RuRhGa2 (space group P4/mmm) by DFT (PBEsol) -> cell volume per atom 13.3 Å^3/atom
Al5P2Sb2As (space group P1) by DFT (PBEsol) -> cell volume per atom 24.1 Å^3/atom
CuAg2Ca3 (space group Cmmm) by DFT (PBEsol) -> cell volume per atom 23.2 Å^3/atom
orthorhombic Ag2SO4 (space group Fddd) by DFT (PBEsol) -> cell volume per atom 13.6 Å^3/atom; vs expt.: volume = 13.40 Å³/atom (diffraction)
GaIn2NAs2 (space group P3m1) by HSE06 hybrid DFT -> cell volume per atom 21.9 Å^3/atom
ordered NaIn0.5Ga0.5S2 (space group I-4) by MACE-MPA-0 (machine-learned potential) -> cell volume per atom 25.5 Å^3/atom
ZrCd6O8 (space group Fm-3m) by PBEsol+U+D3(BJ)-ATM -> cell volume per atom 13.4 Å^3/atom
In3Al3Sb2As4 (space group P3m1), at 2 GPa by r²SCAN+D4 -> cell volume per atom 26.7 Å^3/atom
Au4SrP2 (space group R-3m) by HISS -> cell volume per atom 19.8 Å^3/atom
ordered Cd0.75Zn0.25Se0.25Te0.75 (space group R3m) by HSE06 hybrid DFT -> cell volume per atom 32.1 Å^3/atom
YAg3P (space group P4mm) by r2SCAN meta-GGA -> cell volume per atom 19.7 Å^3/atom
Tl2SeBr6 (space group I4/m) by DFT (PBEsol) -> cell volume per atom 29.8 Å^3/atom